Formula	Space group	Case	Functional	Volume [Å³/atom]	measured
monoclinic YSc2InN4	P2/m, No. 10	(001) in-plane biaxial strain of +2.4%	PBEsol	13	-
HfTiO4	P21/c	-	SevenNet-l3i5+D3(BJ) (machine-learned potential)	12	-
orthorhombic In6Ga2Te7S	Amm2, No. 38	uniaxial strain ε = -2% along [100]	r²SCAN	31	-
tetragonal germanium dioxide	I-4m2, No. 119	(100) in-plane biaxial strain of -1%	PET-MAD-S 1.6 (machine-learned potential)	17	unstrained GeO2 (P42/mnm): volume 9.21 Å³/atom (diffraction)
orthorhombic AuHO	Aem2, No. 39	-	r2SCAN+D3(BJ)	12	-
AlZr2NbO8	I-4	-2% uniaxial strain along [001]	PBEsol	10	-
rhombohedral Cd2SeTe	R3m, No. 160	-	PBEsol	31	-
Fe4PtPdNi2	Pmm2	-4.5% biaxial strain in the (100) plane	PBEsol	12	-
wurtzite aluminum antimonide	-	(11-20) in-plane biaxial strain of -0.5%	PBEsol	29	unstrained AlSb (F-43m): volume 28.86 Å³/atom (diffraction)
trigonal PbTiCSn	P3m1, No. 156	-	LDA	21	-
orthorhombic Co5Ga3GeSi	Cmcm, No. 63	-	PBE	13	-
orthorhombic B3P2As	Imm2, No. 44	-	PET-OMat-S+D3(BJ) (machine-learned potential)	12	-
monoclinic In4Ga2P5As	Pm, No. 6	(100) in-plane biaxial strain of +1%	PET-OMAD-S (machine-learned potential)	24	-
half-Heusler LuNiBi	F-43m, No. 216	(001) in-plane biaxial strain of -1%	PBE	22	-
rutile nickel fluoride	P42/mnm, No. 136	(001) in-plane biaxial strain of -2.4%	PBE+U	11	unstrained NiF2 (P42/mnm): volume 11.12 Å³/atom (diffraction)
Co4Ni4Si3Ge	Pm	-2% uniaxial strain along [010]	PBE	11	-
CuMnSb	I-4m2	-3% uniaxial strain along [100]	PET-OMat-S (machine-learned potential)	19	-
CdHg2Se3	C222	-	PBEsol	29	-
trigonal TiSn2S5Se	P3m1, No. 156	uniaxial strain ε = +0.75% along [0001]	LDA	21	-
zinc-blende SnGe	-	-	PET-MAD-S 1.6 (machine-learned potential)	29	-
trigonal AlBN2	P3m1, No. 156	-	SCAN	8	-
trigonal Mo2Se3Te	P3m1, No. 156	uniaxial strain ε = -1% along [11-20]	PBE+D3(BJ)	21	-
defect chalcopyrite CdGa2Te4	I-4	+3.6% biaxial strain in the (001) plane	PBEsol	32	unstrained CdGa2Te4 (I-4): volume 31.32 Å³/atom (diffraction)
tetragonal SrAl2ZrO6	I-42m, No. 121	pressure: 10 GPa	rigid-ion Morse (force field)	10	-